DFT results

r2SCAN+rVV10 gives beta-GeS2 (P21/c) a volume of 25.8 Å³/atom. In experiments on GeS2 (P21/c), the volume is 25.78 Å³/atom (diffraction).